According to HSE06, Ba3BiN (P63/mmc) has a calculated energy gap of 1.47 eV.

At the r²SCAN level, monoclinic Cd2HfO4 (C2/m, #12) shows a calculated energy gap of 2.27 eV.

According to HSE06, orthorhombic ordered Cs0.6Na0.4Cl (Immm, #71) has a calculated energy gap of 6.04 eV.

According to r²SCAN+rVV10, wurtzite GaN (P63mc, #186) has a calculated energy gap of 2.36 eV. When it is measured, the band gap is 3.39 eV (bulk).

At the HSE06 level, LiBa2CuN2 (P42/mnm) shows a calculated energy gap of 0.00 eV.

According to DD-r²SCANH with spin-orbit coupling, tetragonal Mg2HgZnS4 (I-42m, #121) has a calculated energy gap of 3.40 eV.

At the r²SCAN level, monoclinic BiSc6Se5 (C2/m, #12) shows a calculated energy gap of 0.00 eV.

According to HSE06, orthorhombic BaMgF4 (Cmc21, #36) has a calculated energy gap of 9.31 eV. Experimentally, it has an optical gap of 9.5 eV (absorption onset from transmission and excitation spectra).

At the HSE06 level, ZnInAsSe (R3m) shows a calculated energy gap of 1.03 eV.

According to r²SCAN, orthorhombic Cu2GeTeSe2 (Imm2, #44) has a calculated energy gap of 0.00 eV.

At the DD-r²SCANH with spin-orbit coupling level, In3GaP4 (I-42m) shows a calculated energy gap of 1.78 eV. As measured, In0.75Ga0.25P (P63mc) has a band gap of 1.6 eV (nanostructure, 10 K, photoluminescence assigned to band-to-band emission).

According to HSE06, tetragonal MgSnP2 (I-42d, #122) has a calculated energy gap of 2.10 eV.

At the HSE06 level, LaFeTeO6 (P-31c) shows a calculated energy gap of 3.79 eV.

According to HSE06, orthorhombic AgCdAlTe3 (C2221, #20) has a calculated energy gap of 1.87 eV.

At the r²SCAN+U level, BaCr2(P2O7)2 (P-1) shows a calculated energy gap of 3.58 eV.

At the G0W0 with spin-orbit coupling level, Mg3ZnS4 (P-43m) shows a calculated energy gap of 4.96 eV.

At the r²SCAN+U level, trigonal BiMn2O6 (P-31m, #162) shows a calculated energy gap of 0.46 eV.

At the HSE06 level, rhombohedral Rb4CdBr6 (R-3c, #167) shows a calculated energy gap of 4.45 eV.

According to HSE06, monoclinic Cd3(AsO4)2 (P21/c, #14) has a calculated energy gap of 3.50 eV.

According to r²SCAN+rVV10, monoclinic Bi5Ir2O12 (C2/m, #12) has a calculated energy gap of 0.00 eV.

At the HSE06+D3 level, chalcopyrite CuAlTe2 shows a calculated energy gap of 2.26 eV. Measurements on CuAlTe2 (I-42d) find a band gap of 2.06 eV.

According to HSE06, cubic Ti3SiN4 (Pm-3m, #221) has a calculated energy gap of 0.00 eV.

According to HSE06, rhombohedral InSbTe2 (R3m, #160) (remark: without spin-orbit coupling) has a calculated energy gap of 0.31 eV.

At the r²SCAN+U level, pyrochlore Lu2Ge2O7 (Fd-3m, #227) shows a calculated energy gap of 4.10 eV.

At the HSE06 level, tetragonal Ca2AlO3Br (P4/nmm, #129) shows a calculated energy gap of 5.69 eV.

According to DD-r²SCANH with spin-orbit coupling, monoclinic Mg2Ge3O8 (C2/m, #12) has a calculated energy gap of 7.01 eV.

At the HSE06 level, cubic perovskite CaSnO3 (Pm-3m, #221) shows a calculated energy gap of 3.55 eV. In the lab, CaSnO3 (Pnma) shows a band gap of 4.6 eV (powder, diffuse reflectance).

According to r²SCAN, Sm2Dy3Ga4 (P21/c) (remark: 4f levels left out) has a calculated energy gap of 0.00 eV.

According to DD-RSH-CAM with spin-orbit coupling, perovskite SrBiO3 has a calculated energy gap of 1.38 eV.

According to HSE06, rhombohedral CsZr2(AsO4)3 (R-3c, #167) has a calculated energy gap of 6.64 eV.

At the GGA-PBEsol level, tetragonal Y2MgGa2 (P4/mbm, #127) shows a calculated energy gap of 0.00 eV.

According to r²SCAN, Ga4SnSb2Te (I-4) has a calculated energy gap of 0.29 eV.